When CuAu-ordered Ga<sub>0.5</sub>In<sub>0.5</sub>P [P-4m2, #115] (at 1.5 GPa) is calculated with DFT-r2SCAN (remark: without LO-TO splitting), the highest phonon wavenumber at q = 0 (without LO–TO splitting) is 353 cm⁻¹. When Ga0.5In0.5P (alloy, F-43m) at ambient pressure is measured, the highest zone-centre phonon is 372 cm⁻¹ (infrared transmission).

When CsCl-type TiRu ([110] axis strained uniaxially by -1.2%) is calculated with DFT-PBE (remark: without LO-TO splitting), the highest phonon wavenumber at q = 0 (without LO–TO splitting) is 227 cm⁻¹.

When arsenic(III) sulfide [C2/m, #12] is calculated with SevenNet-l3i5+D3(BJ) (machine-learned potential) (remark: without LO-TO splitting), the highest phonon wavenumber at q = 0 (without LO–TO splitting) is 360 cm⁻¹.

We ran DFT (LDA) on Mg<sub>3</sub>SeTe<sub>2</sub> [Imm2, #44] ((010)-plane biaxial strain: +2.25%) (remark: without LO-TO splitting) and found that its highest phonon wavenumber at q = 0 (without LO–TO splitting) is 282 cm⁻¹.

We ran GFN1-xTB (tight binding) on an atomically thin sheet of zirconium(IV) sulfide (strained -1.5% along both in-plane axes) (remark: without LO-TO splitting) and found that its highest phonon wavenumber at q = 0 (without LO–TO splitting) is 344 cm⁻¹.

We ran DFT-PBE on B1 rubidium iodide (at 1 GPa) (remark: without LO-TO splitting) and found that its highest phonon wavenumber at q = 0 (without LO–TO splitting) is 80 cm⁻¹. In experiments on RbI (Fm-3m), the highest zone-centre phonon is 76 cm⁻¹ (film, far-infrared transmission).

When Zr<sub>2</sub>NS [R-3m, #166] is calculated with SevenNet-0 (machine-learned potential) (remark: without LO-TO splitting), the highest phonon wavenumber at q = 0 (without LO–TO splitting) is 371 cm⁻¹.

We ran PET-OMat-S (machine-learned potential) on Ti<sub>5</sub>C<sub>2</sub>N<sub>3</sub> [I4/mmm, #139] (remark: without LO-TO splitting) and found that its highest phonon wavenumber at q = 0 (without LO–TO splitting) is 621 cm⁻¹.

When cubic titania [Fm-3m, #225] is calculated with DFT-PBE (remark: without LO-TO splitting), the highest phonon wavenumber at q = 0 (without LO–TO splitting) is 561 cm⁻¹. Experiment gives TiO2 (rutile, P42/mnm) a highest zone-centre phonon of 826 cm⁻¹ (Raman).

When Ti4AlN3 [P63/mmc] (+2% biaxial strain in the (0001) plane, other dimensions held) is calculated with DFT-PBEsol (remark: without LO-TO splitting), the highest phonon wavenumber at q = 0 (without LO–TO splitting) is 592 cm⁻¹. When unstrained Ti4AlN3 (P63/mmc) is measured, the highest zone-centre phonon is 592 cm⁻¹ (300 K, Raman scattering).

When potassium hexafluoroiridate(IV) [P-3m1, #164] is calculated with DFT-PBEsol (remark: without LO-TO splitting), the highest phonon wavenumber at q = 0 (without LO–TO splitting) is 599 cm⁻¹.

We ran DFT-PBEsol on LiCaGa [P-6m2, #187] (remark: without LO-TO splitting) and found that its highest phonon wavenumber at q = 0 (without LO–TO splitting) is 343 cm⁻¹.

When In2GaAlS6 [P-6m2] (at 4 GPa) is calculated with DFT-PBEsol (remark: without LO-TO splitting), the highest phonon wavenumber at q = 0 (without LO–TO splitting) is 476 cm⁻¹.

We ran DFT-PBE on wurtzite aluminum nitride [P6<sub>3</sub>mc, #186] (under uniaxial strain of +2% in the [11-20] direction, other dimensions fixed) (remark: without LO-TO splitting) and found that its highest phonon wavenumber at q = 0 (without LO–TO splitting) is 695 cm⁻¹. In the lab, AlN (F-43m) shows a highest zone-centre phonon of 646 cm⁻¹ (film, infrared spectroscopic ellipsometry).

When Ti<sub>4</sub>CN<sub>3</sub> [Pm-3m, #221] (at 5 GPa) is calculated with GFN1-xTB (tight binding) (remark: without LO-TO splitting), the highest phonon wavenumber at q = 0 (without LO–TO splitting) is 555 cm⁻¹.

When antiperovskite Ca<sub>3</sub>SbN is calculated with PET-OMat-S (machine-learned potential) (remark: without LO-TO splitting), the highest phonon wavenumber at q = 0 (without LO–TO splitting) is 310 cm⁻¹.

When ordered K<sub>0.5</sub>Li<sub>0.5</sub>S [P6<sub>3</sub>/mmc, #194] is calculated with MACE-MPA-0+D3(BJ) (machine-learned potential) (remark: without LO-TO splitting), the highest phonon wavenumber at q = 0 (without LO–TO splitting) is 437 cm⁻¹.

We ran DFT (LDA) on HfTe2 [P-3m1] (remark: without LO-TO splitting) and found that its highest phonon wavenumber at q = 0 (without LO–TO splitting) is 186 cm⁻¹.

When Hg<sub>2</sub>BeTe<sub>3</sub> [P3m1, #156] is calculated with DFT-PBEsol (remark: without LO-TO splitting), the highest phonon wavenumber at q = 0 (without LO–TO splitting) is 458 cm⁻¹.

When CsNiAs<sub>2</sub>Te<sub>7</sub> [C2, #5] is calculated with MACE-MPA-0 (machine-learned potential) (remark: doubtful: it relaxed to a cell whose proportions differ from the given one's by over 8%; without LO-TO splitting), the highest phonon wavenumber at q = 0 (without LO–TO splitting) is 176 cm⁻¹.

When ZrNbN<sub>2</sub> [P-6m2, #187] is calculated with DFT-PBE (remark: without LO-TO splitting), the highest phonon wavenumber at q = 0 (without LO–TO splitting) is 626 cm⁻¹.

When ZrSiC<sub>2</sub> [R3m, #160] is calculated with PET-OMAD-S (machine-learned potential) (remark: without LO-TO splitting), the highest phonon wavenumber at q = 0 (without LO–TO splitting) is 756 cm⁻¹.

When a sheet of WTeSe is calculated with PET-OMat-S (machine-learned potential) (remark: without LO-TO splitting), the highest phonon wavenumber at q = 0 (without LO–TO splitting) is 275 cm⁻¹.

We ran DFT-PBEsol on Ca<sub>2</sub>ZrTiO<sub>6</sub> [I4/m, #87] (same cell size and shape as Sr<sub>2</sub>ZrTiO<sub>6</sub>) (remark: without LO-TO splitting) and found that its highest phonon wavenumber at q = 0 (without LO–TO splitting) is 768 cm⁻¹.

We ran PET-MAD-S 1.6+D3(BJ) (machine-learned potential) on WSTe [P-6m2, #187] (remark: without LO-TO splitting) and found that its highest phonon wavenumber at q = 0 (without LO–TO splitting) is 409 cm⁻¹.

We ran EAM (force field) on Fe4CoPtNi4 [Pm] (remark: without LO-TO splitting) and found that its highest phonon wavenumber at q = 0 (without LO–TO splitting) is 298 cm⁻¹.

We ran revPBE+D3(BJ) on LiBSe2 [P3m1] (+3% biaxial strain in the (0001) plane) (remark: without LO-TO splitting) and found that its highest phonon wavenumber at q = 0 (without LO–TO splitting) is 766 cm⁻¹.

We ran DFT-PBE on rock-salt HfC [Fm-3m] (-1% biaxial strain in the (001) plane) (remark: without LO-TO splitting) and found that its highest phonon wavenumber at q = 0 (without LO–TO splitting) is 455 cm⁻¹.

We ran DFT-r2SCAN on alpha-magnesium bismuthide [P-3m1, #164] (remark: without LO-TO splitting) and found that its highest phonon wavenumber at q = 0 (without LO–TO splitting) is 241 cm⁻¹.

When hexagonal cadmium selenide ([0001] axis strained uniaxially by +2%) is calculated with DFT-PBE (remark: without LO-TO splitting), the highest phonon wavenumber at q = 0 (without LO–TO splitting) is 169 cm⁻¹.

We ran DFT-PBEsol on ordered Mg<sub>0.5</sub>Zn<sub>0.5</sub>O [R3m, #160] ((0001)-plane biaxial strain: -2.4%) (remark: without LO-TO splitting) and found that its highest phonon wavenumber at q = 0 (without LO–TO splitting) is 563 cm⁻¹.

We ran DFT (LDA) on ordered MoSe<sub>0.5</sub>Te<sub>1.5</sub> [P3m1, #156] (remark: without LO-TO splitting) and found that its highest phonon wavenumber at q = 0 (without LO–TO splitting) is 318 cm⁻¹.